Computed values

Measurements on Al0.5In0.5N (alloy, wurtzite, P63mc) find an optical gap of 2.56 eV (film, sputtered on sapphire, degenerate n-type 10^20-10^21 cm-3, Burstein-Moss shifted). According to HSE06, a neutral In vacancy (site 1 of 3) in InAlN2 (space group P3m1) (36-atom cell) has a calculated largest energy gap near the Fermi level of 0.591 eV, a calculated highest occupied to lowest unoccupied eigenvalue gap of 0.591 eV, a total spin moment m_s of the cell of 3 μB and a highest spin magnetic moment among all atomic sites of 0.543 μB.

According to optB88-vdW, triclinic Y6O8Cl (space group P1) (far pair) has a calculated largest energy gap near the Fermi level of 3.229 eV and a calculated highest occupied to lowest unoccupied eigenvalue gap of 0.649 eV.

As measured, LaLuO3 (Pnma) has an optical gap of 5.6 eV (perovskite). According to LDA, perovskite LaLuO3 has a calculated largest energy gap near the Fermi level of 4.112 eV and a calculated highest occupied to lowest unoccupied eigenvalue gap of 4.112 eV.

When undoped GeO2 (rutile, P42/mnm) is measured, the band gap is 4.6 eV (single crystal, spectroscopic ellipsometry). At the mBJ level, H substituting for O in α-PbO2-type GeO2 (space group Pbcn) (1 in 16) shows a calculated largest energy gap near the Fermi level of 3.542 eV and a calculated highest occupied to lowest unoccupied eigenvalue gap of 0.000 eV.

According to SCAN, trigonal Ge2Si (space group P3m1) has a calculated largest energy gap near the Fermi level of 0.306 eV and a calculated highest occupied to lowest unoccupied eigenvalue gap of 0.306 eV.

At the PBE+D3(BJ) level, a Cs-for-K substitution (Cs_K) in tetragonal KAlF4 (space group I-4m2) (1 in 8) shows a calculated largest energy gap near the Fermi level of 6.427 eV and a calculated highest occupied to lowest unoccupied eigenvalue gap of 6.427 eV.

According to GFN1-xTB (tight binding), rhombohedral Ge3Si11 (space group R3m) has a calculated largest energy gap near the Fermi level of 0.400 eV and a calculated highest occupied to lowest unoccupied eigenvalue gap of 0.400 eV.

At the PBE+D3(BJ) level, O substituting for N (next to 1 B) in AlB2N2P (space group Cm) (8.33% O) shows a calculated largest energy gap near the Fermi level of 0.436 eV and a calculated highest occupied to lowest unoccupied eigenvalue gap of 0.000 eV.

Experimentally, MgSiN2 (Pna21) has a band gap of 5.6 eV (X-ray emission and absorption). According to HSE06@PBE, beta-NaFeO2-type MgSiN2 has a calculated largest energy gap near the Fermi level of 5.344 eV and a calculated highest occupied to lowest unoccupied eigenvalue gap of 5.344 eV.

Experimentally, unstrained InP (phase not stated) has a band gap of 1.35 eV (direct, approximate). At the PBE+D3(BJ) level, tetragonal InP (space group I-4m2) (under -0.5% of biaxial strain in the (001) plane) shows a calculated largest energy gap near the Fermi level of 0.455 eV and a calculated highest occupied to lowest unoccupied eigenvalue gap of 0.455 eV.

Measurements on GaAlO3 (alloy, R-3c) find a band gap of 6.45 eV (film, XPS energy-loss onset). At the LDA level, monoclinic GaAlO3 (space group Cm) shows a calculated largest energy gap near the Fermi level of 3.193 eV and a calculated highest occupied to lowest unoccupied eigenvalue gap of 3.193 eV.

Experimentally, NaYS2 (R-3m) has a band gap of 4.01 eV (doped, band edge in photoluminescence excitation). According to r2SCAN, rhombohedral NaYS2 (space group R-3m) has a calculated largest energy gap near the Fermi level of 2.710 eV and a calculated highest occupied to lowest unoccupied eigenvalue gap of 2.710 eV.

According to WC, a neutral Mn-on-Cd antisite defect (Mn_Cd) in monoclinic CdMnSe2 (space group Cm) (32-atom cell) has a calculated largest energy gap near the Fermi level of 0.935 eV and a calculated highest occupied to lowest unoccupied eigenvalue gap of 0.935 eV.

At the PBEsol level, a Ba-for-La substitution (Ba_La) in rhombohedral LaYScAlO6 (space group R3) (1 in 4) (remark: doubtful: the moment doesn't fit the electron count, so bands are partly filled on this k-mesh) shows a calculated largest energy gap near the Fermi level of 4.408 eV and a calculated highest occupied to lowest unoccupied eigenvalue gap of 0.000 eV.

At the mBJ level, CSiO4 (space group I41md) shows a calculated largest energy gap near the Fermi level of 6.679 eV and a calculated highest occupied to lowest unoccupied eigenvalue gap of 6.679 eV.

As measured, undoped SiC (15R, R3m) has a band gap of 3.02 eV. At the PBE level, a B-for-C substitution (B_C) (site 4 of 5) in 15R-SiC (1 in 20) shows a calculated largest energy gap near the Fermi level of 1.507 eV and a calculated highest occupied to lowest unoccupied eigenvalue gap of 0.000 eV.

At the HSE06@PBE level, a Zn-for-Hg substitution (Zn_Hg) (site 2 of 2) in trigonal Cd2HgS3 (space group P3m1) (1 in 6) shows a calculated largest energy gap near the Fermi level of 1.479 eV and a calculated highest occupied to lowest unoccupied eigenvalue gap of 1.479 eV.

At the HSE06@PBE level, a neutral S vacancy (V_S) (next to 4 Cd) in trigonal Cd2Zn2S3Se (space group P3m1) (32-atom cell) shows a calculated largest energy gap near the Fermi level of 2.054 eV and a calculated highest occupied to lowest unoccupied eigenvalue gap of 2.054 eV.

According to optB88-vdW, a N-for-O substitution (N_O) (site 2 of 4) in rhombohedral Mg6ZnO7 (space group R-3m) (14.3% N) (remark: doubtful: the moment doesn't fit the electron count, so bands are partly filled on this k-mesh) has a calculated largest energy gap near the Fermi level of 1.456 eV and a calculated highest occupied to lowest unoccupied eigenvalue gap of 0.000 eV.

According to LDA, a neutral Sr vacancy (V_Sr) in rhombohedral BaSr2P2O8 (space group R-3m) (26-atom cell) has a calculated largest energy gap near the Fermi level of 5.012 eV and a calculated highest occupied to lowest unoccupied eigenvalue gap of 0.000 eV.

According to PW91, a neutral N vacancy (V_N) (site 4 of 6) in trigonal InGa3Al2N6 (space group P3m1) (36-atom cell) has a calculated largest energy gap near the Fermi level of 1.093 eV and a calculated highest occupied to lowest unoccupied eigenvalue gap of 0.000 eV.

At the HSEsol level, S substituting for P in a sheet of Zn2PI (1 in 9) (remark: doubtful) shows a calculated largest energy gap near the Fermi level of 1.037 eV.

According to PBEsol, an atomically thin sheet of Ge4P2BrCl has a calculated largest energy gap near the Fermi level of 1.157 eV and a calculated highest occupied to lowest unoccupied eigenvalue gap of 1.157 eV.

According to HSE06, a neutral Al vacancy (site 1 of 2) in GaAlAs2 (space group P3m1) (under +2.4% of biaxial strain in the (0001) plane, 32-atom cell) has a calculated largest energy gap near the Fermi level of 0.768 eV and a calculated highest occupied to lowest unoccupied eigenvalue gap of 0.000 eV.